DFT results

## MnNi2Al4 (R-3m)
r2SCAN results
electronic density of states near the Fermi level (within about 0.4 eV): 0.448 states/eV per atom
near-E_F spin polarization: -29.47 %
largest single-site spin moment (m_max): 3.030 μ_B

## CdZn5O6 (P31m), neutral Cd on the Zn site (site 2 of 2), 36 atoms per supercell
HSE06 results
calculated widest DOS gap near the Fermi level E_F: 2.027 eV
calculated energy gap between occupied and unoccupied states: 2.027 eV

## Ge5Si (P-62m)
HSE06 results
volume: 22 Å3/atom

## Ag5Pb2O6 (P-31m), neutral Ag-site vacancy (6-fold site), 26 atoms per supercell
TPSS results
electronic density of states near the Fermi level (within about 0.4 eV): 0.077 states/eV per atom

## Hf2TaSe3Te3 (Cm), sheet, 1 layer
r2SCAN+D3(BJ)-ATM+SOC results
remark: doubtful: it includes the strain energy of another functional's geometry
enthalpy of formation: -1.0 eV per atom

## Sc4C3 (I-43d), Rh incorporated on the Sc sublattice, on 1 of 16 sublattice sites
HSEsol results
calculated widest DOS gap near the Fermi level E_F: 0.826 eV
calculated energy gap between occupied and unoccupied states: 0.826 eV

## α-Sn (Fd-3m), Mg substituting for Sn, 1 in 32
r2SCAN results
substitution energy: 0.8 eV

## CaPdBi(100) slab (Pnma), t_film = 14.8 Å
r2SCAN results
average nearest-neighbor distance ⟨d_NN⟩: 2.845 Å
height difference between the highest and lowest nuclei in the film: 14.71 Å
shortest interatomic distance: 2.695 Å

## Y4BiTe3 (Cmmm)
LAK results
remark: doubtful: it includes the strain energy of another functional's geometry
enthalpy of formation: -1.2 eV per atom

## tetragonal silver indium disulfide, Cr incorporated on the In sublattice, on 1 of 10 sublattice sites
PET-OMat-S (machine-learned potential) results
substitution energy: 0.8 eV

## Ba2AuO2Cl (R-3m), neutral Ba-site vacancy, 42 atoms per supercell
r2SCAN results
cell spin magnetic moment: 2 μ_B
largest single-site spin moment (m_max): 0.250 μ_B

## Au2CuAlTe4 (I-42m), Sn incorporated on the Cu sublattice, on 1 of 4 sublattice sites
r2SCAN results
substitution energy: 0.0 eV

## Ca5MnP4 (Cm)
PBEsol results
remark: not the ground state
volume: 23 Å3/atom

## Ba5Pd2Au (Fmmm), neutral Au-site vacancy, 32 atoms per supercell
r2SCAN results
electronic density of states near the Fermi level (within about 0.4 eV): 0.743 states/eV per atom

## TiMo2 (P-3m1), (10-10) surface, 7.6 Å film
PBEsol results
specific surface energy: 3.0 J/m2

## MgLaCu2Si2 (C2/m)
r2SCAN results
electronic density of states near the Fermi level (within about 0.4 eV): 0.341 states/eV per atom

## ordered Hf0.2Ti0.8C (I4/m), neutral Ti-site vacancy, 40 atoms per supercell
HSE06 results
electronic density of states near the Fermi level (within about 0.4 eV): 0.169 states/eV per atom

## Ga3PAsSb (Pm), Si incorporated on the Ga sublattice (site 6 of 6), on 1 of 12 sublattice sites
MS2 results
remark: doubtful: it includes the strain energy of another functional's geometry
substitution energy: 1.4 eV

## Ca2Pb3As3O12Br (P63/m)
HSE06 results
enthalpy of formation: -1.8 eV per atom

## Be2Sn2P3Sb (P1)
PBEsol results
remark: doubtful: it relaxed to a cell whose proportions differ from the given one's by over 8%
volume: 21 Å3/atom

## CaMnF6 (C2/m)
HSE06 results
volume: 16 Å3/atom

## ScCuOS (P4/nmm), (100) surface, 3.6 Å film
HISS results
E_vac − E_CBM: 2.7 eV

## CsAcSSe (R3m)
sX-LDA results
calculated E_g^dir: 3.232 eV

## IrCo14Pt (P4/mmm), neutral Co vacancy (site 2 of 5), 32-atom cell
r2SCAN results
electronic density of states near the Fermi level (within about 0.4 eV): 0.832 states/eV per atom
near-E_F spin polarization: -65.77 %
cell spin magnetic moment: 52.83 μ_B
largest single-site spin moment (m_max): 1.983 μ_B

## tetragonal strontium titanium trioxide (I4/mcm)
DD-RSH-CAM results
calculated widest DOS gap near the Fermi level E_F: 4.220 eV
calculated energy gap between occupied and unoccupied states: 4.220 eV
observed: band gap = 3.26 eV (perovskite, single crystal, 3 K, optical absorption)

## Y3RuAu2 (P4/mmm), neutral Au on the Y site (8-fold site), 24 atoms per supercell
r2SCAN results
electronic density of states near the Fermi level (within about 0.4 eV): 0.501 states/eV per atom

## HfZrV2S8 (C2/m)
rVV10 results
softest optical mode frequency at q = 0 (negative if unstable): -94.67 cm^-1

## Sc2Pd2Ag (P4/mbm)
PBEsol results
softest optical mode frequency at q = 0 (negative if unstable): 64.26 cm^-1

## Nb2W2Mo(010) slab (Fmm2), t_film = 9.0 Å
rev-vdW-DF2 results
remark: doubtful: it includes the strain energy of another functional's geometry
specific surface energy: 3.0 J/m2

## SrMgAl3 (I-4m2), neutral Mg on the Al site (4-fold site), 45 atoms per supercell
PBEsol results
electronic density of states near the Fermi level (within about 0.4 eV): 0.328 states/eV per atom

## Sc3NiAl5(10-10) slab (P-62m), t_film = 17.3 Å
r2SCAN results
electronic density of states near the Fermi level (within about 0.2 eV): 0.551 states/eV per atom

## Ti4FeNi (Cmmm)
LDA results
remark: doubtful: it includes the strain energy of another functional's geometry
enthalpy of formation: -0.3 eV per atom